Task: estimate the PBEsol+D3(BJ) result for ZnPbPAs (space group P3m1).
Answer: volume 23.8 Å³/atom

Task: estimate the MACE-MPA-0 (machine-learned potential) result for iron nickel oxide (FeNiO2) (space group C2/m, #12) ((100) plane strained biaxially by +2%).
Answer: volume 10.4 Å³/atom

Q: What does PBEsol give for hafnium zirconium titanium oxide (HfZrTi2O8) (space group Pmm2, #25) (external pressure of 5 GPa)?
A: The volume is 10.1 Å³/atom.

Q: What does PBEsol give for Fe2CoPd2Ni3 (space group C2/m) (-0.8% biaxial strain in the (010) plane)?
A: The volume is 11.7 Å³/atom.

Task: estimate the PBEsol result for rocksalt lithium chloride (space group Fm-3m, #225) ((111) plane strained biaxially by +1%).
Answer: volume 16.4 Å³/atom
Measurements on unstrained LiCl (Fm-3m) find a volume of 17.00 Å³/atom (diffraction).

Q: What does MACE-MPA-0 (machine-learned potential) give for FeB (space group Pnma) (-1% uniaxial strain along [001])?
A: The volume is 7.8 Å³/atom.
When unstrained FeB (Pnma) is measured, the volume is 8.23 Å³/atom (300 K, diffraction).

Q: What does PBE give for ordered Ge0.5Si0.5O2 (space group Cmmm, #65) ((001) plane strained biaxially by -1.5%)?
A: The volume is 8.7 Å³/atom.

Task: estimate the PBEsol result for SnSi7C8 (space group P3m1) (+2.4% biaxial strain in the (0001) plane).
Answer: volume 11.5 Å³/atom